According to HSE06, RuCo8 in I4/mmm, No. 139 (remark: doubtful: the cell isn't fully relaxed) has a calculated bandgap energy of 0.00 eV.
According to HISS+SOC, NaLuRuH6 in F-43m, No. 216 (+6.75% shear strain between [110] and [001]) has a calculated bandgap energy of 4.64 eV.
According to LDA, NiMoF6 in R-3 (remark: doubtful: it relaxed to a cell whose proportions differ from the given one's by over 8%) has a calculated bandgap energy of 0.00 eV.
At the HSEsol level, Hg4ZnSe4Te in Imm2, No. 44 shows a calculated bandgap energy of 0.00 eV.
At the HSE06 level, KLi2F3 in Immm shows a calculated bandgap energy of 9.51 eV.
According to RS-DDH+SOC, InBiTa2O8 in P-1, No. 2 (+1.6% biaxial strain in the (001) plane, other dimensions held) has a calculated bandgap energy of 4.57 eV.
According to GW (G0W0 from HSE06), Cu3AgCl4 in I-42m, No. 121 (+0.8% biaxial strain in the (001) plane) has a calculated bandgap energy of 2.46 eV.
According to HSE06, CaCu2GaGe in I4mm has a calculated bandgap energy of 0.00 eV.
According to B1WC, Cs3AgBr4 in Pm-3m, No. 221 has a calculated bandgap energy of 2.68 eV.
At the HSE12s level, BaMgIn2Ge in Imm2, No. 44 shows a calculated bandgap energy of 0.00 eV.
According to HISS, MgCuNiAl in F-43m has a calculated bandgap energy of 0.00 eV.
At the HSE06 level, SrHOI in P63mc (-2% biaxial strain in the (0001) plane) shows a calculated bandgap energy of 4.52 eV.
According to PBEsol, SrTe3 in P4/mbm, No. 127 has a calculated bandgap energy of 0.52 eV.
At the LDA (VWN) level, wurtzite AlN in P63mc (+2% uniaxial strain along [0001], other dimensions held) shows a calculated bandgap energy of 4.19 eV. In experiments on unstrained AlN (wurtzite, P63mc), the band gap is 6.2 eV (298 K).
At the HSE06 level, moissanite-6H (SiC) (at 2.5 GPa) shows a calculated bandgap energy of 2.94 eV. In the lab, SiC (6H, P63mc) at ambient pressure shows a band gap of 2.9 eV (298 K).
According to sX-LDA, Cd2Mg2S3Se in Pmm2, No. 25 has a calculated bandgap energy of 2.32 eV.
According to HSE06, MgCd2Hg2Te5 in R3m, No. 160 has a calculated bandgap energy of 0.85 eV.
According to HSE06, In2GaP3 in I-4m2, No. 119 (at 4 GPa) has a calculated bandgap energy of 1.92 eV.
At the r2SCAN+D3(BJ)+SOC level, scheelite HfGeO4 (+2.4% uniaxial strain along [100], other dimensions held) shows a calculated bandgap energy of 4.73 eV.
According to B3PW91, In2Si2S3O3 in P1, No. 1 (-2% uniaxial strain along [001]) has a calculated bandgap energy of 3.02 eV.
At the HSE06 level, ZnPb4Se2Te3 in I-4m2, No. 119 shows a calculated bandgap energy of 0.84 eV.
According to r2SCAN, SrCa5Te6 in C2/m, No. 12 has a calculated bandgap energy of 1.99 eV.
At the HSE06+D3 level, beta-InSe in P63/mmc shows a calculated bandgap energy of 1.29 eV. Measurements on it find a band gap of 1.28 eV.
According to PBEsol+DMFT, WMo2Ru2 in Fmm2, No. 42 has a calculated bandgap energy of 0.00 eV.
According to HSE06, CN in Pnnm, No. 58 (-4.5% biaxial strain in the (010) plane) has a calculated bandgap energy of 5.66 eV.
According to HSE06, GeSi2 in P-3m1 has a calculated bandgap energy of 1.11 eV.
According to PBE0+SOC, CdIn4P4Se in R3m, No. 160 (+2.4% shear strain between [1-100] and [11-20]) has a calculated bandgap energy of 1.77 eV.
At the HSE06 level, TiVS2Te2 in P-6m2, No. 187 shows a calculated bandgap energy of 0.00 eV.
According to HSE06, MnPdNi2 in P4/mmm, No. 123 (remark: doubtful: it relaxed to a cell whose proportions differ from the given one's by over 8%) has a calculated bandgap energy of 0.00 eV.
At the optB86b-vdW level, TaNbV3 in Cm, No. 8 shows a calculated bandgap energy of 0.00 eV.
According to HSE06, V4FeMo3 in Fmmm, No. 69 has a calculated bandgap energy of 0.00 eV.
At the HISS level, Ti2RuMoN2 in Imm2, No. 44 shows a calculated bandgap energy of 0.00 eV.